compound  symmetry  system  experiment  method  remark  result
ordered MoS₁.₅Se₀.₅  P2/m, no. 10  -  -  HSE  -  calculated lowest direct band-gap energy E_dir 1.894 eV
CuO  P4₂/mmc, no. 131  -  CuO (monoclinic (tenorite), C2/c): highest zone-centre phonon 625 cm⁻¹ (powder, 300 K, Raman spectroscopy)  GGA-PBEsol  without LO-TO splitting  highest-frequency Γ mode without LO–TO splitting 543 1/cm
AlBN₂  P-6m2, no. 187  -  -  r2SCAN+rVV10  -  calculated VBM–CBM gap 2.85 eV
BaCaTi2O6  P4mm  +3% biaxial strain in the (001) plane  -  GGA-PBE  -  out-of-plane strain ε⊥ for the (001) orientation -7.765 %
Zn₂PI  -  atomically thin sheet  -  GGA-PBEsol  -  average in-plane Young's modulus of the sheet 60.99 N/m
Cs₂FI  R-3m, no. 166  -  -  GGA-PBE  -  bulk modulus K 12 GPa
Li8VO6  R-3  at 2.5 GPa  -  GGA-PBEsol  -  average volume per atom 7.9 Å³ per atom
ordered Sn₀.₂₅Ge₀.₇₅O  Pm, no. 6  -  -  rev-vdW-DF2  -  calculated lowest direct band-gap energy E_dir 1.673 eV
Ge₅Sn₇  Cm, no. 8  -  -  r²SCAN  -  mean density of states in a window of roughly ±0.4 eV centred on EF 0.105 states/eV per atom
ordered InSe₀.₅S₀.₅  R3m, no. 160  -  -  PBE+D3  without LO-TO splitting  highest-frequency Γ mode without LO–TO splitting 262 1/cm
Fe4GaAlB4  Cmmm  -  -  MACE-MPA-0 (machine-learned potential)  -  average volume per atom 8.8 Å³ per atom
TiSi₂O₆  C2, no. 5  -  -  rigid-ion Morse (force field)  without LO-TO splitting  highest-frequency Γ mode without LO–TO splitting 1033 1/cm
ZnMn₂Se₄  Fd-3m, no. 227  uniaxial strain ∥ [001]: +1.5%  -  GGA-PBE  -  calculated VBM–CBM gap 0.00 eV
La₂InAl₂Sb  Imm2, no. 44  -3% (001) biaxial strain  -  GGA-PBEsol  -  average volume per atom 25.2 Å³ per atom
monoclinic MnSb₂S₄  -  -  -  r2SCAN+rVV10  -  net magnetic moment μ 0.71 μ_B/atom
Cd₃MgSe₃Te  P3m1, no. 156  -  -  PET-OMAD-S (machine-learned potential)  -  elastic stiffness coefficient c44 11.58 GPa; Poisson's ratio (Voigt–Reuss–Hill average) 0.366; polycrystalline longitudinal sound velocity 3.543 km s⁻¹; polycrystalline shear wave velocity 1.631 km s⁻¹; elastic Debye temperature θD 177.5 K
EuPdPtAs₂  P4/nmm, no. 129  -  -  GGA-PBE  -  average volume per atom 19.9 Å³ per atom
WMo₃S₆Se₂  P3m1, no. 156  -  -  PBE+D3(BJ)  -  lattice parameter a 3.180 Å; lattice parameter c 24.46 Å; crystallographic density Dx 6.371 g/cm3; average nearest-neighbor distance 2.424 Å; shortest S nearest-neighbour distance 2.398 Å; d_max from S to its first coordination shell 2.407 Å
B3 AlP  -  +1.6% (001) biaxial strain  unstrained AlP (F-43m): zone-centre TO phonon 54.6 meV, or 440 cm⁻¹ (300 K)  PBEsol+D3(BJ)  without LO-TO splitting  highest-frequency Γ mode without LO–TO splitting 441 1/cm
NbMoO₅  Amm2, no. 38  -  -  LAK  -  spin polarization ratio near the Fermi energy 73.46 %; maximum local spin moment 0.877 Bohr magnetons
InB5P2Sb4  P3m1  -  -  MS2  doubtful: it includes the strain energy of another functional's geometry  formation energy 0.25 eV atom⁻¹
MgZnNF  P3m1, no. 156  -  -  SevenNet-0 (machine-learned potential)  -  formation energy -1.08 eV atom⁻¹
K₂Na₂OI₂  I4/mmm, no. 139  -  -  PET-OMAD-S+D3(BJ) (machine-learned potential)  -  average volume per atom 28.1 Å³ per atom
HfSi₅C₅Sn  P3m1, no. 156  at a pressure of 15 GPa  -  PET-OMat-S (machine-learned potential)  -  average volume per atom 12.1 Å³ per atom